Within DFT-r2SCAN, Hf$_{3}$Rh$_{3}$Ge$_{2}$Sb [P$\bar{6}$2m, #189] is found to have a volume of 17.2 Å³/atom.
Within r²SCAN+rVV10, NbSiSb [P4/nmm, #129] is found to have a volume of 18.1 Å³/atom.
Within DFT-r2SCAN, La$_{2}$MnGaO$_{6}$ [I4/mmm, #139] is found to have a volume of 11.8 Å³/atom.
Within DFT-r2SCAN, Mn$_{2}$GeO$_{6}$ [P4$_{2}$/mnm, #136] is found to have a volume of 9.2 Å³/atom.
Within DFT-PBE, CsAgSe [Cmcm, #63] is found to have a volume of 47.7 Å³/atom.
Within DFT-r2SCAN, BaAg$_{2}$Ge$_{2}$ [P4/nmm, #129] is found to have a volume of 23.1 Å³/atom. When BaAg2Ge2 (I4/mmm) is measured, the volume is 22.42 Å³/atom (diffraction).
Ba$_{3}$Al$_{2}$Si$_{3}$ [P$\bar{6}$2c, #190] was studied in DFT-r2SCAN, where its volume equals 31.7 Å³/atom.
Within DFT-r2SCAN, Ce2EuO4 [Fd-3m] is found to have a volume of 18.6 Å³/atom.
Within DFT-r2SCAN, KNaCrO4 [P-1] (no spin) is found to have a volume of 16.5 Å³/atom.
Na2DyScSe4 [R-3m] was studied in DFT (LDA), where its volume equals 22.7 Å³/atom.
Within DFT-r2SCAN, Sr2ZrNbO6 [P21/c] is found to have a volume of 13.5 Å³/atom.
Within DFT-r2SCAN, AgBiF$_{9}$ [P1, #1] is found to have a volume of 14.4 Å³/atom.
Within DFT-r2SCAN, BaRhSbF [P4/nmm, #129] (spin-paired calculation) is found to have a volume of 23.0 Å³/atom.
LaCuAs [P6$_{3}$/mmc, #194] was studied in DFT-PBE, where its volume equals 21.7 Å³/atom.
La$_{3}$Yb$_{2}$Sb$_{3}$As [P6$_{3}$/mcm, #193] was studied in DFT-r2SCAN, where its volume equals 30.2 Å³/atom.
Within DFT-PBE, NaHI$_{2}$ [R$\bar{3}$m, #166] is found to have a volume of 37.5 Å³/atom.
Ag2S [Cmcm] was studied in r²SCAN+D4, where its volume equals 21.2 Å³/atom. When Ag2S (P21/c) is measured, the volume is 18.93 Å³/atom (diffraction).
C15 Laves phase CeIr$_{2}$ was studied in DFT-PBE, where its volume equals 18.5 Å³/atom.
NpRh$_{2}$Si$_{2}$ [Fmmm, #69] was studied in DFT-PBE, where its volume equals 17.4 Å³/atom.
Within DFT-PBE, Cs$_{2}$CdCl$_{4}$ [P2$_{1}$/m, #11] is found to have a volume of 40.4 Å³/atom. When Cs2CdCl4 (I4/mmm) is measured, the volume is 33.36 Å³/atom (diffraction).
orthorhombic perovskite CsEuBr$_{3}$ [Pnma, #62] was studied in DFT-PBE, where its volume equals 41.5 Å³/atom. As measured, it has a volume of 40.32 Å³/atom (299 K, diffraction).
Zr2NiRh5B [I4mm] was studied in DFT-r2SCAN, where its volume equals 14.0 Å³/atom.
Within DFT-r2SCAN, Mn$_{2}$V$_{3}$O$_{8}$ [R$\bar{3}$, #148] is found to have a volume of 11.3 Å³/atom.
4H-AgI [P6$_{3}$mc, #186] was studied in r²SCAN+D4, where its volume equals 32.4 Å³/atom. Experimentally, AgI (P6mm) has a volume of 34.45 Å³/atom (diffraction).